| compound | space group | theory | C33 [GPa] | C44 [GPa] | C66 [GPa] | experiment |
|---|---|---|---|---|---|---|
| wulfenite (PbMoO4) | I41/a | BLYP | 77.7 | 20.4 | 27.7 | C33 91.7 GPa (experiment of Coquin 1971), C44 26.7 GPa (experiment of Coquin 1971), C66 33.7 GPa (wulfenite, 298 K) |
| rock salt RbCl | Fm-3m, #225 | MS2 | 38.8 | 5.2 | 5.2 | C44 4.7 GPa (295 K) |
| rock-salt NaF | Fm-3m | PBE0 | 102 | 28.8 | 28.8 | C44 28.1 GPa (rocksalt) |
| cubic Fe3O4 | - | DFT (LDA) | 216 | 63.3 | 63.3 | C44 97.1 GPa (magnetite, single crystal, 298 K) |
| chalcopyrite AgGaSe2 | I-42d, #122 | revPBE | 55.8 | 22.8 | 24.6 | C33 70.7 GPa (inelastic neutron scattering), C44 21.2 GPa (inelastic neutron scattering), C66 24.7 GPa (inelastic neutron scattering) |
| zircon-type ErVO4 | - | r2SCAN+rVV10 | 342 | 51.8 | 20.0 | C33 313 GPa (Brillouin scattering), C44 50.1 GPa (Brillouin scattering), C66 17.7 GPa (Brillouin scattering) |
| LaRu4P12 | Im-3, #204 | B3LYP | 285 | 111 | 111 | - |
| half-Heusler LaPdBi | - | rev-vdW-DF2 | 131 | 28.5 | 28.5 | - |
| rock salt BaS | Fm-3m, #225 | rev-vdW-DF2 | 104 | 17.9 | 17.9 | - |
| Na3Li(SO4)2·6H2O | R3c, #161 | DFT (r2SCAN) | 58.1 | 14.4 | 16.9 | - |
| wurtzite ZnS | - | MS2 | 152 | 29.1 | 33.8 | C33 138 GPa (single crystal, ultrasonic), C44 28.6 GPa, C66 32.4 GPa |
| cubic Mg2Si | - | HSEsol | 128 | 49.9 | 49.9 | C44 46.4 GPa (sound velocities) |
| rutile-type CoF2 | - | RPBE | 161 | 30.5 | 66.6 | - |
| zinc blende HgSe | F-43m, #216 | PBE+D3 | 56.7 | 19.8 | 19.8 | C44 23.07 GPa (0 K, 10 MHz ultrasonic pulse-echo) |
| α-Li2O | - | HSEsol | 226 | 65.5 | 65.5 | C44 67 GPa |
| zinc blende BeTe | - | revPBE+D3 | 104 | 55.3 | 55.3 | - |